First-principles data

Task: estimate the hybrid DFT (HSE06) result for orthorhombic Ga₂AlN₃ (Immm, orthorhombic).
Answer: calculated smallest direct gap 2.781 eV
Experiment gives Ga2AlN3 (alloy, P63mc) a band gap of 4.09 eV (film, photoluminescence peak).

Task: estimate the MACE-MPA-0 (machine-learned potential) result for rhombohedral Sn₂GeSiO₆ (R3, rhombohedral).
Answer: bulk modulus 49 GPa

Task: estimate the PET-OMAD-S+D3(BJ) (machine-learned potential) result for InGaAlP3 (P3m1) (+1% biaxial strain in the (0001) plane).
Answer: energy relative to the unstrained cell 2.104 meV/atom and mean in-plane stress, positive in tension 1.573 GPa

Task: estimate the SevenNet-0 (machine-learned potential) result for SnSb7 (R3m) (+0.5% uniaxial strain along [11-20]).
Answer: volume 32.1 Å³ per atom

Q: What does DFT (PBEsol) give for rhombohedral ordered Cd₀.₅Zn₀.₅S (R3m, rhombohedral)?
A: The elastic constant C33 is 123.3 GPa, the elastic constant C44 is 20.60 GPa, the Poisson's ratio (Hill average) is 0.344, the longitudinal speed of sound in a polycrystal is 4.664 km/s, the transverse speed of sound in a polycrystal is 2.277 km/s and the elastic Debye temperature is 272.1 K.

Task: estimate the r²SCAN+SOC result for hcp Hf (P6₃/mmc, hexagonal) (+2% uniaxial strain parallel to [11-20]).
Answer: density of states within about 0.2 eV of the Fermi level 0.693 states/eV per atom and mean Fermi velocity 4.448 10⁵ m/s

Q: What does GFN1-xTB (tight binding) give for monoclinic PtNi₃Si₄ (Pm, monoclinic) ((010) in-plane biaxial strain of +2.4%) (remark: doubtful: it relaxed to a cell whose proportions differ from the given one's by over 8%)?
A: The energy relative to the unstrained cell is 4.465 meV/atom and the mean in-plane stress, positive in tension is 2.010 GPa.

Task: estimate the DFT (PBEsol) result for AlB2-type TiB₂ (P6/mmm, hexagonal).
Answer: volume 8.4 Å³ per atom
When it is measured, the volume is 8.55 Å³/atom (diffraction).